First-principles data

Compound & Space group & observed & Functional & Atomic volume [Å3/atom] \\
\hline
rhombohedral Sc4Pd2CuZn & R-3m & - & r²SCAN & 17.8 \\
tetragonal Cu9Zn2Ga & P4/mmm & - & r²SCAN & 12.0 \\
monoclinic Na2RaFeV2O8 & C2/m & - & r²SCAN+U & 14.1 \\
orthorhombic CrRh4Al3 & Pmmm & - & r²SCAN & 13.4 \\
CaPd2As2 & P4/nmm & - & r²SCAN & 19.1 \\
triclinic K2Cd(SeO4)2·2H2O & P-1 & volume = 13.14 Å³/atom (diffraction) & r²SCAN & 13.1 \\
Zr32C31 & Pm-3m & - & r²SCAN & 13.3 \\
monoclinic Sr3Zn3Si & C2/m & - & r²SCAN & 27.1 \\